Calculated properties

[PBE+D3(BJ)] In4Ga4SSe7 (P3m1, #156), at 4 GPa: lattice constant a = 3.784 Å, lattice constant c = 30.81 Å, density = 5.751 g/cm³, mean distance to the nearest neighbour = 2.508 Å, shortest distance from Se to its first shell of neighbours = 2.465 Å, longest distance from Se to its first shell of neighbours = 2.593 Å
[HSE06 hybrid DFT] Li5TaO5 (C2/m, #12), uniaxial strain ∥ [100]: +1.6%, transverse dimensions constant: calculated smallest direct gap = 5.365 eV
[DFT (PBEsol)] YLuO3 (P6_3/mmc, #194): lattice constant a = 3.637 Å, lattice constant c = 12.61 Å, density = 7.170 g/cm³, mean distance to the nearest neighbour = 2.173 Å
[SevenNet-0 (machine-learned potential)] Cu3Mn3PSb2 (P3m1): formation energy = 0.11 eV/atom
[r2SCAN meta-GGA] VO2(B) (C2/m): magnetic moment = 0.33 μB/atom
[DFT (PBE)] Si5C3 (P-43m), -3% biaxial strain in the (001) plane (remark: without LO-TO splitting): highest zone-center phonon = 702 cm-1
[PBE+D3(BJ)] InGa7Se8 (P3m1, #156), under biaxial strain of -1.5% in the (0001) plane: lattice constant a = 3.750 Å, lattice constant c = 32.23 Å, density = 5.222 g/cm³, mean distance to the nearest neighbour = 2.478 Å, shortest distance from Se to its first shell of neighbours = 2.468 Å, longest distance from Se to its first shell of neighbours = 2.603 Å
[DFT-LDA] PtZnGe2 (P-3m1, #164), same cell size and shape as PtZnSn2: mean distance to the nearest neighbour = 2.597 Å, mean distance from the Ge site to its 6 nearest neighbours = 2.794 Å
[PET-OMat-S (machine-learned potential)] MoGeSi (I4mm, #107): elastic constant C44 = 146.4 GPa
[DFT (PBEsol)] HfZr3O8 (I-42m): lowest optical phonon at the zone centre (negative if imaginary) = 85.30 cm⁻¹, mean electronic relative permittivity = 5.481, long-wavelength refractive index (mean over directions) = 2.341, birefringence (extraordinary less ordinary index) = -0.121
[r2SCAN meta-GGA] YSc4GaN6 (Cmmm), -0.8% biaxial strain in the (010) plane: energy relative to the unstrained cell = 1.908 meV/atom, mean in-plane stress, positive in tension = -3.328 GPa
[optB88-vdW] B1-molybdenum mononitride: volume = 10.4 Å³/atom [experimental value: MoN (P63mc): volume = 10.01 Å³/atom (diffraction)]
[revTPSS] wurtzite boron arsenide (P6_3mc, #186): calculated smallest direct gap = 2.149 eV [experimental value: BAs (F-43m): smallest direct gap = 4.12 eV (298 K, ellipsometry)]
[HSEsol] hafnium diselenide, 2D sheet, same cell size and shape as HfS2: electron affinity = 4.96 eV
[WC] In3SbP2 (I-4m2, #119), -1.5% (110) biaxial strain, out-of-plane dimension fixed: energy relative to the unstrained cell = 4.703 meV/atom, mean in-plane stress, positive in tension = -1.855 GPa
[DFT (PBEsol)] Ti2PbCN2 (P3m1, #156), same cell size and shape as Ti2SnCN2: mean distance to the nearest neighbour = 2.113 Å, mean distance from the Pb site to its 6 nearest neighbours = 2.476 Å
[DFT-LDA] Ge3Si (R3m, #160), under biaxial strain of -1.5% in the (0001) plane: lowest optical phonon at the zone centre (negative if imaginary) = 70.69 cm⁻¹
[vdW-DF-C09] PbTiO3 (P4mm) (remark: without LO-TO splitting): highest zone-center phonon = 571 cm-1 [experimental value: highest zone-centre phonon = 626.8 cm⁻¹ (tetragonal perovskite, ceramic, 300 K, unpolarised Raman)]
[DFT (PBEsol)] θ-aluminium oxide, -3% (001) biaxial strain, out-of-plane dimension fixed: hole mass (harmonic mean over directions) = 4.118 m_e, mean in-plane stress, positive in tension = -14.16 GPa
[optB88-vdW] Ge2Ga2Te5 (Cm, #8): formation energy = -0.12 eV/atom
[PBE0] wurtzite gallium(III) nitride (P6_3mc, #186): calculated smallest direct gap = 3.783 eV [experimental value: band gap = 3.4 eV (2H)]
[DFT (PBE)] VFe2P2 (Pbcm): magnetic moment = 0.29 μB/atom
[SevenNet-l3i5 (machine-learned potential)] La4Ti3O12 (R-3, #148): formation energy = -3.35 eV/atom
[PBE0@PBE] strontium aluminum niobate (P4/mmm, #123), under biaxial strain of +1.6% in the (001) plane: calculated smallest direct gap = 3.739 eV